Computed values

compound & space group & case & functional & remark & result & lab value \\
\hline
TiCoRu3Si10 & R3m & - & AM05 & - & density of states within about 0.4 eV of the Fermi energy 0.420 states/eV per atom & - \\
TiTaAlC & P-3m1 & -1.5% biaxial strain in the (0001) plane & DFT-PBEsol & - & density of states within about 0.2 eV of the Fermi energy 0.269 states/eV per atom; elastic strain energy 8.527 meV atom⁻¹; mean in-plane stress σ∥ (positive = tensile) -6.122 GPa & - \\
MoWO5 & Amm2 & - & SevenNet-l3i5 (machine-learned potential) & - & incompressibility 173 GPa & - \\
Bi2RuAlO6 & P4/mmm & - & DFT-PBEsol & - & V/N 11 Å³/atom & - \\
MgInAlO4 & R3m & +2% uniaxial strain along [1-100] & DFT-PBEsol & - & V/N 11 Å³/atom & - \\
AgZr2 & Cmcm & - & DFT-PBE & - & V/N 21 Å³/atom & AgZr2 (I4/mmm): volume 21.08 Å³/atom (diffraction) \\
MgZnO2 & R3m & -1.5% biaxial strain in the (10-10) plane & DFT (r2SCAN) & - & electron effective mass m* 0.28 mₑ & - \\
YSc4InN6 & Cm & -3% uniaxial strain along [010] & DFT (r2SCAN) & - & a 10.37 angstrom; unit cell dimension b 4.475 angstrom; c-axis lattice parameter 6.579 angstrom; density 5.366 g/cc; average distance from each atom to its closest neighbor 2.226 angstrom; shortest N–neighbor distance in the first coordination shell 2.200 angstrom & - \\
Cd3SbAs & Cmme & - & DFT-PBEsol & - & formation energy 0.1 eV per atom & - \\
YScO3 & R-3c & - & DFT (r2SCAN) & - & electron effective mass m* 0.72 mₑ & - \\
cubic ZrO2 & Fm-3m & at 4 GPa & DFT-PBEsol & without LO-TO splitting & highest phonon wavenumber at q = 0 (without LO–TO splitting) 579 cm-1 & ZrO2 (monoclinic, P21/c) at ambient pressure: highest zone-centre phonon 757 cm⁻¹ (highest Raman-active mode, Raman spectroscopy) \\
Li2BiAsF12 & P-1 & - & PET-MAD-S 1.6 (machine-learned potential) & - & V/N 13 Å³/atom & - \\
YSc3InN5 & Imm2 & at 10 GPa & DFT (r2SCAN) & - & a 3.223 angstrom; unit cell dimension b 4.579 angstrom; c-axis lattice parameter 16.01 angstrom; density 5.741 g/cc; average distance from each atom to its closest neighbor 2.236 angstrom; shortest N–neighbor distance in the first coordination shell 2.183 angstrom & - \\
NbC & Fm-3m & on the lattice of VC & DFT-PBE & - & incompressibility 704 GPa & unstrained NbC (NaCl type, Fm-3m): bulk modulus 311 GPa \\
hexagonal Na3Sb & - & -2.4% biaxial strain in the (11-20) plane & HSE06@PBE & - & calculated minimum direct energy gap 1.147 eV & Na3Sb (hexagonal, Na3As type, P63/mmc): band gap 1.1 eV (n-type) \\
Fe2Co3Pt3 & Pmmm & - & DFT-PBEsol & - & magnetic moment 1.5 μB/atom & - \\